First-principles data

formula, space group, case, method, remark, result, experiment
Nb1 Pd1 Si1, Pnma, +2% uniaxial strain along [100], r²SCAN, -, cell parameter a 6.594 Å; b-axis lattice constant 3.711 Å; c-axis length 7.438 Å; density ρ 8.299 g/cm^3; mean NN distance 2.510 Å; minimum first-shell distance around Si 2.411 Å, "Nb1 Pd1 Si1 (Pnma): a = 6.43, b = 3.767, c = 7.444 Å (Guinier powder X-ray diffraction, on the paper's own axes)"
Al2 As3 Ga1, P3m1, "+3.6% biaxial strain in the (0001) plane, other dimensions held", r²SCAN+D3(BJ), -, electron band mass 0.08 m_e, -
Al6 Ca1 Ni2 Pd2, Amm2, -, HSE, doubtful: it includes the strain energy of another functional's geometry, E_form -0.70 eV atom⁻¹, -
B2 Fe2 Mn1, P4/mbm, -, PBEsol+SOC, -, density of electronic states g(E) within roughly 0.2 eV on either side of the Fermi level 0.843 states/eV per atom; maximum local spin moment 1.706 μ_B; magnitude of the largest atomic orbital magnetic moment 0.031 μ_B, -
Ag2CuIn4, C2/m, at 1 GPa, r²SCAN, -, density of electronic states g(E) within roughly 0.2 eV on either side of the Fermi level 0.354 states/eV per atom, -
Al3 As1 In3 P2 Sb3, P1, -, GGA-PBEsol, -, directionally averaged hole effective mass (harmonic mean) 0.114 m_e, -
AuSn2, Pbca, -, BEEF-vdW, -, calculated Eg 0.00 eV, "band gap = 0 eV (a metal, no gap)"
Br3 Rb2 Tl1, Immm, -, GGA-PBEsol, doubtful, electron band mass 0.69 m_e, -
Y3AsS3, Cm, on the lattice of In3AsS3, GGA-PBEsol, -, photon energy at which the absorption coefficient reaches 10 μm⁻¹ 1.756 eV; reflectance at 589 nm 28.37 %; real part of the complex refractive index at 589 nm 3.162; k at 589 nm 0.579; real part of the complex refractive index at 193 nm 1.571; k at 193 nm 1.711, -
ZrMo2Se4Te2, Cm, -1.5% biaxial strain in the (010) plane, rVV10, -, volume 24.1 Å3/atom, -
Ni3 O4 Sr1, P4/mmm, -, GGA-PBEsol, doubtful, E_form -1.27 eV atom⁻¹, -
As2 Cr1 Mn1, Pmn21, "+1% biaxial strain in the (100) plane, other dimensions held", HSEsol, doubtful: it relaxed to a cell whose proportions differ from the given one's by over 8%, density of electronic states g(E) within roughly 0.2 eV on either side of the Fermi level 0.243 states/eV per atom; spin polarisation near the Fermi level 83.17 %; maximum local spin moment 4.113 μ_B; strain energy 2.259 meV/atom; average in-plane stress (tensile positive) 2.058 GPa, -
Ga1 In3 Sb4, I-42m, +1% uniaxial strain along [110], r²SCAN, -, volume 33.7 Å3/atom, -
Lu2 S1 Se2, Immm, -, AM05, -, electron band mass 0.35 m_e, -
Nb3 S8 V1, P-6m2, -, SCAN+rVV10, "doubtful: a missing or small moment may come from starting with too little spin, or none", net magnetization 0.08 μ_B/atom, -
Al6 Cr1 Ta1, P4/mmm, -, GGA-PBEsol, -, E_form -0.22 eV atom⁻¹, -